Simulation summary

Within HSE06, AgCuSc<sub>2</sub>Se<sub>4</sub> (I-42m, no. 121) is found to have a calculated minimum direct band gap of 2.354 eV.
Within revM11, ordered Mg<sub>0.5</sub>Zn<sub>0.5</sub>O (P4/nmm, no. 129) (uniaxial [100] strain of -1.5%) is found to have a calculated minimum direct band gap of 10.80 eV. When Mg0.5Zn0.5O (alloy, P63mc) is measured, the band gap is 4.5 eV (film).
Within r²SCANh, K<sub>2</sub>HgSnSe<sub>4</sub> (I-42m, no. 121) ((001)-plane biaxial strain: -1.5%) is found to have a calculated minimum direct band gap of 2.512 eV, a strain energy of 2.255 meV/atom and an average of the two in-plane principal stresses (tension taken as positive) of -0.804 GPa.
Within HSE06, ordered Cd<sub>0.5</sub>Mg<sub>0.5</sub>S<sub>0.5</sub>Se<sub>0.5</sub> (R3m, no. 160) ((0001)-plane biaxial strain: +0.75%) is found to have a calculated minimum direct band gap of 2.188 eV.
Within DD-r²SCANH, cristobalite-type AlPO<sub>4</sub> (I-4, no. 82) is found to have a calculated minimum direct band gap of 10.65 eV.
Ga<sub>2</sub>AlPSb<sub>2</sub> (Imm2, no. 44) (same cell size and shape as Ga<sub>2</sub>AlPAs<sub>2</sub>) was studied in HSE06, where its calculated minimum direct band gap equals 0.962 eV.
tetragonal PbTiO<sub>3</sub> (P4mm, no. 99) was studied in r2SCAN, where its calculated minimum direct band gap equals 3.152 eV.
Within r²SCANh, CsTlSiCl5Br (Imm2) (on the lattice of CsTlGeCl5Br) is found to have a calculated minimum direct band gap of 4.027 eV.
cubic Mg<sub>2</sub>Si (under biaxial strain of +2% in the (001) plane, other dimensions fixed) was studied in LC-ωPBE, where its calculated minimum direct band gap equals 6.561 eV. When unstrained Mg2Si (Fm-3m) is measured, the smallest direct gap is 2.17 eV (roughly, at 77 K, by reflectivity).
Within DD-r²SCANH, Ba<sub>2</sub>AuO<sub>2</sub>F (R-3m, no. 166) is found to have a calculated minimum direct band gap of 4.555 eV.
Within optPBE-vdW, Sc2In2Y3N7 (R3m) is found to have a calculated minimum direct band gap of 1.381 eV.
Within optB88-vdW, ordered Ba<sub>0.5</sub>Ca<sub>0.5</sub>Ga<sub>2</sub>O<sub>4</sub> (Imm2, no. 44) (P = 5 GPa) is found to have a calculated minimum direct band gap of 3.411 eV.
MgH4O2I2 (C2/m) was studied in HSE06, where its calculated minimum direct band gap equals 5.078 eV.
SiSSe (Ima2, no. 46) (P = 8 GPa) was studied in GW (G₀W₀@HSE06), where its calculated minimum direct band gap equals 3.462 eV.
Within PBEsol, Cd2Mg3S2Te3 (R3m) (+2% biaxial strain in the (0001) plane, other dimensions held) is found to have a calculated minimum direct band gap of 0.655 eV.
MgLuAlO<sub>4</sub> (Imma, no. 74) (uniaxial [010] strain of +2%) was studied in PBEsol, where its calculated minimum direct band gap equals 3.012 eV.
Within GW (G₀W₀@PBE), YGa<sub>4</sub>ScN<sub>6</sub> (P3m1, no. 156) (same cell size and shape as YGa<sub>4</sub>AlN<sub>6</sub>) is found to have a calculated minimum direct band gap of 3.319 eV.
Within DD-r²SCANH+SOC, SrIn<sub>2</sub>I<sub>4</sub> (C2/m, no. 12) (P = 4 GPa) is found to have a calculated minimum direct band gap of 2.504 eV.
Within HSE06+D3, ordered GaTe<sub>0.5</sub>S<sub>0.5</sub> (P6<sub>3</sub>mc, no. 186) (P = 2 GPa) is found to have a calculated minimum direct band gap of 1.369 eV.
Within PBEsol, CsScO<sub>2</sub> (P6<sub>3</sub>/mmc, no. 194) is found to have a calculated minimum direct band gap of 2.941 eV.
K2TlCl3 (Immm) (+0.5% biaxial strain in the (100) plane) was studied in DSH, where its calculated minimum direct band gap equals 6.646 eV.
Within DD-r²SCANH, BaBiO<sub>2</sub>I (I4mm, no. 107) is found to have a calculated minimum direct band gap of 3.690 eV.
Within HSE06, ordered Mg<sub>0.5</sub>Cd<sub>0.5</sub>Se<sub>0.5</sub>Te<sub>0.5</sub> (R3m, no. 160) (P = 1 GPa) is found to have a calculated minimum direct band gap of 1.843 eV.
Within HSE06, LuAlO<sub>3</sub> (R3c, no. 161) is found to have a calculated minimum direct band gap of 7.026 eV.